{"compound": "Ti2WMoSe8", "space_group": "Cm", "method": "MS1", "computed E_gap [eV]": 0.00}
{"compound": "C14H14N4O4", "space_group": "P-1", "system": "+4.5% biaxial strain in the (100) plane", "method": "r2SCAN+D3(BJ)", "computed E_gap [eV]": 1.97}
{"compound": "Li6PO5I", "space_group": "F-43m", "system": "+3% biaxial strain in the (001) plane, other dimensions held", "method": "DFT (LDA)", "computed E_gap [eV]": 4.91}
{"compound": "wurtzite-derived Mg2PN3", "system": "+2.4% uniaxial strain along [010]", "method": "RS-DDH", "computed E_gap [eV]": 5.59, "experiment": "unstrained Mg2PN3 (Cmc21): band gap = 5.0 eV (powder, diffuse reflectance)"}
{"compound": "Ge2MnSe4", "space_group": "C2/m", "system": "spins parallel", "method": "DFT-PBEsol", "computed E_gap [eV]": 0.00}
{"compound": "C14H12Cl6Si2", "space_group": "P-1", "system": "at 1 GPa", "method": "HSE06+D3", "computed E_gap [eV]": 5.14}
{"compound": "As2Se5", "space_group": "C2/m", "system": "on the lattice of As2Te5", "method": "TM", "computed E_gap [eV]": 0.00}
{"compound": "Si3C4", "space_group": "C2/m", "system": "+3% shear strain between [100] and [010]", "method": "DFT (LDA)", "computed E_gap [eV]": 0.53}
{"compound": "LaAgSb", "space_group": "P6_3/mmc", "method": "DFT (r2SCAN)", "computed E_gap [eV]": 0.00}
{"compound": "ScRhGe", "space_group": "P-62m", "system": "+1.6% uniaxial strain along [11-20]", "method": "HISS", "computed E_gap [eV]": 0.00}
{"compound": "CsK2AsO4", "space_group": "I-42m", "system": "+1% uniaxial strain along [110]", "method": "hybrid DFT (HSE06)", "computed E_gap [eV]": 5.20}
{"compound": "MnCo7", "space_group": "Fm-3m", "system": "+1% biaxial strain in the (110) plane, other dimensions held", "method": "DFT-PBEsol", "computed E_gap [eV]": 0.00}
{"compound": "PNO2F6", "space_group": "C2/m", "method": "GW (G₀W₀@r2SCAN)", "computed E_gap [eV]": 9.73}
{"compound": "LiCd2InSe4", "space_group": "I-42m", "system": "+1.5% biaxial strain in the (001) plane", "method": "PBE0", "computed E_gap [eV]": 2.64}
{"compound": "AuInS2", "space_group": "P4_2/m", "system": "+0.5% biaxial strain in the (001) plane", "method": "hybrid DFT (HSE06)", "computed E_gap [eV]": 3.74}
{"compound": "PtPd3Ni4", "space_group": "I4/mmm", "system": "+3% biaxial strain in the (001) plane", "method": "PBEsol+DMFT", "computed E_gap [eV]": 0.00}
{"compound": "Ta2Nb7", "space_group": "C2/m", "system": "at 6 GPa", "method": "HSE12s", "computed E_gap [eV]": 0.00}
{"compound": "C10H18", "space_group": "P2_1/c", "system": "at 1.5 GPa", "method": "r2SCAN+D3(BJ)", "computed E_gap [eV]": 6.74}
{"compound": "Sc2InGaO6", "space_group": "R3", "method": "DFT (LDA)", "computed E_gap [eV]": 3.18}
{"compound": "CoIr3", "space_group": "Pm-3m", "system": "+2.4% biaxial strain in the (001) plane", "method": "WC", "computed E_gap [eV]": 0.00}
{"compound": "Sr2Mg3GaSn4", "space_group": "P-4m2", "method": "DFT (r2SCAN)", "computed E_gap [eV]": 0.00}
{"compound": "Hg3Sn3S2Te4", "space_group": "P4mm", "system": "on the lattice of Pb3Sn3S2Te4", "method": "hybrid DFT (HSE06)", "computed E_gap [eV]": 0.00}
{"compound": "CrAsS4", "space_group": "C2/m", "system": "started as C2/m (form 1)", "method": "CAM-B3LYP", "computed E_gap [eV]": 4.15}
{"compound": "V2Nb2CN", "space_group": "P3m1", "method": "WC", "computed E_gap [eV]": 0.00}
{"compound": "CaZn7O12", "space_group": "Im-3", "system": "+1% biaxial strain in the (001) plane", "method": "DFT-PBEsol", "computed E_gap [eV]": 0.00}
{"compound": "Ca4Zn2N2AsP", "space_group": "Pm", "method": "mBEEF", "computed E_gap [eV]": 1.20}
{"compound": "AuCu2Li", "space_group": "I-4m2", "system": "+1.6% biaxial strain in the (110) plane", "method": "hybrid DFT (HSE06)", "computed E_gap [eV]": 0.00}
{"compound": "C6H6S6", "space_group": "P2_1/c", "system": "at 1.5 GPa", "method": "DFT (r2SCAN)", "computed E_gap [eV]": 2.58}
{"compound": "AgGaS2", "space_group": "P3m1", "method": "MS2", "computed E_gap [eV]": 1.17, "experiment": "AgGaS2 (I-42d): band gap = 2.7 eV"}
{"compound": "ordered Ge0.75Si0.25", "space_group": "C2/m", "system": "+1.5% uniaxial strain along [100]", "method": "GLLB-SC", "computed E_gap [eV]": 0.57}
{"compound": "CF4", "space_group": "C2/c", "system": "at 8 GPa", "method": "HSE06+D3", "computed E_gap [eV]": 12.97}
{"compound": "Sr3TiPbO7", "space_group": "I4mm", "method": "HSEsol", "computed E_gap [eV]": 2.56}